First-principles data

Task: estimate the r2SCAN+rVV10 result for tetragonal BeZnS2 in No. 92.
Answer: bulk modulus 81 GPa

Q: What does DFT-r2SCAN give for inverse spinel In2CdS4 in No. 74?
A: The bulk modulus is 75 GPa.
As measured, In2CdS4 (Fd-3m) has a bulk modulus of 78 GPa (powder, high-pressure X-ray diffraction).

Task: estimate the DFT-r2SCAN result for tetragonal HgW4V2Ti in No. 129.
Answer: bulk modulus 190 GPa

Q: What does DFT-r2SCAN give for monoclinic ScSb5O14 in No. 4?
A: The bulk modulus is 160 GPa.

Task: estimate the DFT-r2SCAN result for monoclinic TaTl2F7 in No. 14.
Answer: bulk modulus 25 GPa

Q: What does DFT-PBEsol give for rhombohedral PaSc2CsS4 in No. 166?
A: The bulk modulus is 78 GPa.

Task: estimate the DFT-r2SCAN result for LaDyAl2O6 in Pmn21.
Answer: bulk modulus 202 GPa

Q: What does r2SCAN+rVV10 give for CaV2O6 in C2/m?
A: The bulk modulus is 38 GPa.
When it is measured, the bulk modulus is 49.1 GPa (powder, high-pressure synchrotron X-ray diffraction).

Task: estimate the r2SCAN+rVV10 result for hexagonal AlWO6H3 in No. 173.
Answer: bulk modulus 63 GPa

Q: What does DFT-r2SCAN give for orthorhombic Ni3Sc in No. 63?
A: The bulk modulus is 161 GPa.

Task: estimate the r2SCAN+rVV10 result for cooperite (PtS).
Answer: bulk modulus 150 GPa

Task: estimate the DFT-r2SCAN result for monoclinic NiLa6Ca6Ge11 in No. 11.
Answer: bulk modulus 54 GPa

Task: estimate the DFT-r2SCAN result for triclinic InGeF7 in No. 2.
Answer: bulk modulus 54 GPa

Q: What does r2SCAN+rVV10 give for monoclinic Al2AgBr8 in No. 12?
A: The bulk modulus is 10 GPa.

Task: estimate the DFT-r2SCAN result for trigonal PtMgTeO6 in No. 163.
Answer: bulk modulus 134 GPa

Q: What does DFT-PBEsol give for Y5Ge4Te in Pmmn?
A: The bulk modulus is 80 GPa.

Task: estimate the DFT-r2SCAN result for hexagonal Sn2TaSc2N2 in No. 187.
Answer: bulk modulus 139 GPa

Task: estimate the DFT-r2SCAN result for tetragonal GaSi2C4P in No. 121.
Answer: bulk modulus 222 GPa

Task: estimate the DFT-r2SCAN result for orthorhombic ZnNH2F in No. 25.
Answer: bulk modulus 41 GPa

Task: estimate the DFT-r2SCAN result for RePt in P63/mmc.
Answer: bulk modulus 345 GPa

Q: What does r2SCAN+rVV10 give for α-GaLiO2 in No. 166?
A: The bulk modulus is 145 GPa.

Task: estimate the DFT-r2SCAN result for RhPdGa in Pnma.
Answer: bulk modulus 194 GPa

Task: estimate the DFT-r2SCAN result for rhombohedral Sn5Ge3O12 in No. 148.
Answer: bulk modulus 34 GPa

Q: What does r2SCAN+rVV10 give for monoclinic AsSeCl in No. 14?
A: The bulk modulus is 11 GPa.

Task: estimate the DFT-r2SCAN result for Mg2Tb Laves phase.
Answer: bulk modulus 44 GPa

Q: What does DFT-PBEsol give for monoclinic Au4Nb2Ta7C6 in No. 10?
A: The bulk modulus is 241 GPa.

Task: estimate the DFT-PBEsol result for Ta3AuC2Sb in P21/m.
Answer: bulk modulus 184 GPa

Q: What does DFT-r2SCAN give for LaIr2B2 in Fddd?
A: The bulk modulus is 197 GPa.

Task: estimate the DFT-r2SCAN result for tetragonal CdAu7 in No. 139.
Answer: bulk modulus 143 GPa

Q: What does DFT-r2SCAN give for orthorhombic OsPrSi in No. 62?
A: The bulk modulus is 133 GPa.

Q: What does DFT-r2SCAN give for Rb2KHgInTeS3 in P21/c?
A: The bulk modulus is 18 GPa.

Task: estimate the DFT-r2SCAN result for hexagonal Ga2SrBa3Sb2O12 in No. 186.
Answer: bulk modulus 147 GPa